{"formula": "Fe2CoNiB4", "sg": "Pm", "case": "+2% biaxial strain in the (001) plane", "xc": "DFT (r2SCAN)", "remark": "doubtful", "net spin moment [μB/atom]": 0.29}
{"formula": "NaLaZr2O6", "sg": "P4/mmm", "case": "at 8 GPa", "xc": "DFT (r2SCAN)", "remark": "doubtful", "harmonic mean of the directional hole effective masses [mₑ]": 1.420}
{"formula": "AlGaNP", "sg": "#156", "xc": "PET-OMAD-S (machine-learned potential)", "lowest zone-centre optic mode frequency (negative when imaginary) [cm^-1]": 109.8}
{"formula": "Mg2TiGeO6", "sg": "R3", "xc": "hybrid DFT (HSE06)", "theoretical band gap [eV]": 4.88}
{"formula": "Al5P2As3", "sg": "R3m", "case": "-0.5% biaxial strain in the (0001) plane", "xc": "GFN1-xTB (tight binding)", "average volume per atom [Å³/atom]": 21.3}
{"formula": "WCu2S4", "case": "2D sheet, strained +4% along both in-plane axes", "xc": "hybrid DFT (HSE06)", "EA [eV]": 4.28}
{"formula": "PaOBr3", "sg": "#12", "xc": "LAK", "remark": "doubtful", "harmonic mean of the directional hole effective masses [mₑ]": 2.197}
{"formula": "TaWTe4", "case": "sheet, +1.5% biaxial strain in its plane", "xc": "DFT (PBE)", "work function Φ [eV]": 4.90}
{"formula": "TaHfN2", "sg": "#187", "case": "[0001] axis strained by +1.5%, remaining dimensions unchanged", "xc": "DFT (PBE)", "N(E) within ~0.2 eV of E_F [states/eV per atom]": 0.309, "average v_F [10⁵ m/s]": 4.968, "strain energy per atom [meV per atom]": 4.312, "uniaxial stress (+ tensile, − compressive) [GPa]": 8.579}
{"formula": "MoSeTe", "case": "2D sheet, uniaxial ε = -1.5% along the shortest lattice translation", "xc": "DFT (PBE)", "remark": "doubtful", "EA [eV]": 3.43}
{"formula": "TiNb4N5", "sg": "#139", "case": "+1% (100) biaxial strain", "xc": "r2SCAN+D3(BJ)", "remark": "doubtful", "N(E) within ~0.2 eV of E_F [states/eV per atom]": 0.424}
{"formula": "Ba2ZrTiO6", "sg": "Amm2", "xc": "DFT (PBE)", "average volume per atom [Å³/atom]": 14.4}
{"formula": "In2ScYN4", "sg": "#47", "case": "uniaxial [001] strain of +3%", "xc": "DFT (PBE)", "remark": "without LO-TO splitting", "highest Γ-point phonon frequency [cm^-1]": 504}
{"formula": "Zr2BiLiSe6", "sg": "#25", "case": "under an applied pressure of 2 GPa", "xc": "DFT (LDA)", "average volume per atom [Å³/atom]": 26.7}
{"formula": "ordered Zr0.25Ti0.75N", "sg": "#12", "xc": "PET-OMat-S (machine-learned potential)", "average volume per atom [Å³/atom]": 10.3}
{"formula": "Ga2NP", "sg": "#187", "case": "lattice fixed to that of Al2NP", "xc": "SCAN", "remark": "doubtful", "N(E) within ~0.2 eV of E_F [states/eV per atom]": 0.032}
{"formula": "ordered WS0.25Se1.75", "sg": "#156", "xc": "GFN1-xTB (tight binding)", "harmonic mean of the directional hole effective masses [mₑ]": 0.883}
{"formula": "InSc2YN4", "sg": "#25", "case": "-2% (001) biaxial strain", "xc": "DFT (r2SCAN)", "lattice parameter a [Å]": 3.225, "lattice parameter b [Å]": 4.568, "lattice parameter c [Å]": 6.647, "ρ_calc [g/cm^3]": 5.930, "mean nearest-neighbour distance [Å]": 2.256, "shortest In–X distance (X in the first shell) [Å]": 2.285}
{"formula": "Al3B3N5P", "sg": "#38", "xc": "PBE+D3(BJ)", "N(E) within ~0.4 eV of E_F [states/eV per atom]": 0.104}
{"formula": "LuIn2GaO6", "sg": "R3", "xc": "PET-MAD-S 1.6 (machine-learned potential)", "bulk modulus B_0 [GPa]": 177}
{"formula": "C15 CaPd2", "sg": "Fd-3m", "xc": "DFT (PBE)", "lattice parameter a [Å]": 7.741, "ρ_calc [g/cm^3]": 7.245, "mean nearest-neighbour distance [Å]": 2.894, "experiment": "a = 7.665 Å (powder)"}
{"formula": "Cr3Li2SO8", "sg": "#166", "xc": "PET-OMat-S (machine-learned potential)", "bulk modulus B_0 [GPa]": 120}
{"formula": "PbNaKN2", "sg": "#115", "case": "uniaxial [110] strain of +1.5%", "xc": "CHGNet 0.3.0 (machine-learned potential)", "strain energy per atom [meV per atom]": 1.346, "uniaxial stress (+ tensile, − compressive) [GPa]": 1.283}
{"formula": "Nb2Hf2CN3", "sg": "#166", "xc": "DFT (r2SCAN)", "ρ_calc [g/cm^3]": 10.92, "mean nearest-neighbour distance [Å]": 2.232, "lattice parameter a [Å]": 3.197, "lattice parameter c [Å]": 30.77, "⟨d_NN⟩ (Nb site, 6-fold coordination) [Å]": 2.224}
{"formula": "MoReS4", "case": "sheet, -0.8% biaxial strain in its plane", "xc": "DFT (PBEsol)", "work function Φ [eV]": 4.38}
{"formula": "AlAg6As", "sg": "#25", "xc": "DFT (PBE)", "ρ_calc [g/cm^3]": 8.772, "mean nearest-neighbour distance [Å]": 2.870, "lattice parameter a [Å]": 4.701, "lattice parameter b [Å]": 5.942, "lattice parameter c [Å]": 5.077, "⟨d_NN⟩ (As site, 12-fold coordination) [Å]": 2.938}
{"formula": "Fe2Au3", "sg": "I4/mmm", "xc": "DFT (PBE)", "remark": "doubtful", "spin polarization P close to the Fermi level [%]": -65.31}
{"formula": "WMoO5", "sg": "#38", "xc": "SevenNet-0 (machine-learned potential)", "lowest zone-centre optic mode frequency (negative when imaginary) [cm^-1]": 65.84}
{"formula": "ZnSiO3", "sg": "#12", "case": "uniaxial [010] strain of +2%", "xc": "DFT (LDA)", "theoretical band gap [eV]": 2.58}
{"formula": "ordered InSe0.25S0.75", "sg": "#164", "xc": "r2SCAN+D3(BJ)", "harmonic mean of the directional hole effective masses [mₑ]": 0.321}
{"formula": "ordered Si0.5Sn0.5", "sg": "#160", "case": "-3% (0001) biaxial strain, out-of-plane dimension fixed", "xc": "PET-OMat-S (machine-learned potential)", "strain energy per atom [meV per atom]": 22.51, "average in-plane stress (tensile positive) [GPa]": -4.621}
{"formula": "HfN", "sg": "#194", "xc": "revPBE", "N(E) within ~0.2 eV of E_F [states/eV per atom]": 0.251}